Simulation summary

compound & symmetry & case & method & remark & net magnetization [μB per atom] & expt. \\
\hline
cubic MnPtCoSn & F$\bar{4}$3m & - & SOGGA11 & - & 1.4 & - \\
monoclinic CuZrF$_6$ & P2/c & - & HSE06 & - & 0.1 & - \\
tetragonal PrSeCl & P4/nmm & - & r2SCAN & - & 0.7 & - \\
hexagonal FeO & P6$_3$/mmc & spins parallel & r2SCAN & - & 2.0 & - \\
Mo2Re2S3Te5 & P3m1 & - & HSE03 & - & 0.1 & - \\
trigonal MnWS$_2$Se$_2$ & P$\bar{3}$m1 & - & PBEsol+SOC & - & 0.5 & - \\
cubic RhNi$_7$ & Fm$\bar{3}$m & - & HSE06 & - & 0.9 & - \\
Mn4Fe2GeSi & P-4m2 & -1.2% biaxial strain in the (001) plane & TM & doubtful & 0.5 & - \\
cubic PuRu & Pm$\bar{3}$m & +0.8% uniaxial strain along [110] & PBEsol+SOC & doubtful & 1.9 & - \\
inverse Heusler Fe$_2$CoSi & - & +3% biaxial strain in the (001) plane & PBEsol & - & 1.2 & unstrained Fe2CoSi (inverse Heusler Xa (Hg2CuTi type), F-43m): saturation moment per atom = 1.248 μB \\
cubic CaNiO$_3$ & Pm$\bar{3}$m & - & r2SCAN & doubtful & 0.0 & - \\
orthorhombic CaMn$_2$O$_5$ & Pmmn & +3% uniaxial strain along [001], other dimensions held & PBEsol & - & 0.0 & - \\
C10H14FeN4O12 & P-1 & - & PBEsol+SOC & - & 0.1 & - \\
cubic ordered PuAs$_{0.75}$P$_{0.25}$ & Pm$\bar{3}$m & +1.5% biaxial strain in the (001) plane, other dimensions held & optB86b-vdW+SOC & - & 2.3 & - \\
VPtSe4 & C2/m & - & r²SCAN+rVV10 & - & 0.2 & - \\
Mn2NiIn3 & P4/mmm & +3% biaxial strain in the (110) plane & r2SCAN & - & 1.2 & - \\